Q: What does DFT-HSE06 give for cubic SnIrRhHf (F-43m, cubic) (remark: without LO-TO splitting)?
A: The ω_max(Γ) is 163 cm⁻¹.

Task: estimate the DFT-r2SCAN result for cubic Co4NiNb (F-43m, cubic) (remark: without LO-TO splitting).
Answer: ω_max(Γ) 390 cm⁻¹

Task: estimate the DFT-r2SCAN result for tetragonal AgNaBeSiSe4 (I-4, tetragonal) (remark: without LO-TO splitting).
Answer: ω_max(Γ) 488 cm⁻¹

Q: What does DFT (LDA) give for InSn7 (I-42m) (remark: without LO-TO splitting)?
A: The ω_max(Γ) is 141 cm⁻¹.

Q: What does DFT-PBEsol give for La2InGe (Amm2) (remark: without LO-TO splitting)?
A: The ω_max(Γ) is 171 cm⁻¹.

Task: estimate the r²SCAN+D3(BJ)-ATM result for orthorhombic perovskite potassium niobate (under +1.12% shear between [001] and [100]) (remark: without LO-TO splitting).
Answer: ω_max(Γ) 601 cm⁻¹
When unstrained KNbO3 (orthorhombic perovskite, Amm2) is measured, the highest zone-centre phonon is 601 cm⁻¹ (ceramic, Raman).

Task: estimate the DFT-PBEsol result for cubic GaSrBa (F-43m, cubic) (remark: without LO-TO splitting).
Answer: ω_max(Γ) 104 cm⁻¹

Q: What does DFT-PBEsol give for tetragonal CuSc2Mg2 (I4/mmm, tetragonal) (-1.5% uniaxial deformation along [100], cell otherwise fixed) (remark: without LO-TO splitting)?
A: The ω_max(Γ) is 265 cm⁻¹.

Q: What does SevenNet-l3i5 (machine-learned potential) give for rhombohedral InHfS2 (R-3m, rhombohedral) (remark: without LO-TO splitting)?
A: The ω_max(Γ) is 343 cm⁻¹.

Q: What does DFT-r2SCAN give for CsRbK2MgAs2 (R3m) (remark: without LO-TO splitting)?
A: The ω_max(Γ) is 416 cm⁻¹.

Task: estimate the PET-MAD-S 1.6 (machine-learned potential) result for tetragonal GaRh2Ta (P4/mmm, tetragonal) (remark: without LO-TO splitting).
Answer: ω_max(Γ) 221 cm⁻¹

Task: estimate the DFT-r2SCAN result for tetragonal ordered Mg0.5Hg0.5Se (P-4m2, tetragonal) (biaxially strained by +2.4% in the (001) plane) (remark: without LO-TO splitting).
Answer: ω_max(Γ) 277 cm⁻¹

Task: estimate the DFT-PBEsol result for Nb2PdSi2 (Immm) (-0.75% uniaxial strain along [100]) (remark: without LO-TO splitting).
Answer: ω_max(Γ) 498 cm⁻¹

Task: estimate the DFT-PBEsol result for rhombohedral ordered InP0.2Sb0.8 (R3m, rhombohedral) (remark: without LO-TO splitting).
Answer: ω_max(Γ) 290 cm⁻¹

Q: What does DFT-r2SCAN give for cubic ordered Cs0.5Rb0.5VAs2 (F-43m, cubic) (remark: without LO-TO splitting)?
A: The ω_max(Γ) is 342 cm⁻¹.

Q: What does PET-OMat-S (machine-learned potential) give for hexagonal NiTaAs (P6_3/mmc, hexagonal) (remark: without LO-TO splitting)?
A: The ω_max(Γ) is 330 cm⁻¹.

Task: estimate the DFT-PBEsol result for tetragonal Cd3SeTe2 (P-4m2, tetragonal) (remark: without LO-TO splitting).
Answer: ω_max(Γ) 177 cm⁻¹

Task: estimate the DFT-PBEsol result for SrNiAuAg (R3m) (remark: without LO-TO splitting).
Answer: ω_max(Γ) 212 cm⁻¹

Task: estimate the DFT-PBEsol result for orthorhombic Ag3Zr6TiHf2 (Cmmm, orthorhombic) (biaxially strained by +1.5% in the (001) plane) (remark: without LO-TO splitting).
Answer: ω_max(Γ) 210 cm⁻¹

Task: estimate the EAM (force field) result for orthorhombic AlPt4Ti (Cmmm, orthorhombic) (remark: doubtful: it relaxed to a cell whose proportions differ from the given one's by over 8%; without LO-TO splitting).
Answer: ω_max(Γ) 303 cm⁻¹

Q: What does DFT-r2SCAN give for monoclinic ScAg5F8 (C2/m, monoclinic) (remark: without LO-TO splitting)?
A: The ω_max(Γ) is 475 cm⁻¹.

Task: estimate the DFT-PBEsol result for L12 Pd3Ti (biaxially strained by +1% in the (001) plane) (remark: without LO-TO splitting).
Answer: ω_max(Γ) 218 cm⁻¹

Task: estimate the PET-MAD-S 1.6 (machine-learned potential) result for Hf2N2O (I4/mmm) (remark: without LO-TO splitting).
Answer: ω_max(Γ) 770 cm⁻¹

Task: estimate the DFT-PBEsol result for ScInAl2N4 (P-4m2) (remark: without LO-TO splitting).
Answer: ω_max(Γ) 737 cm⁻¹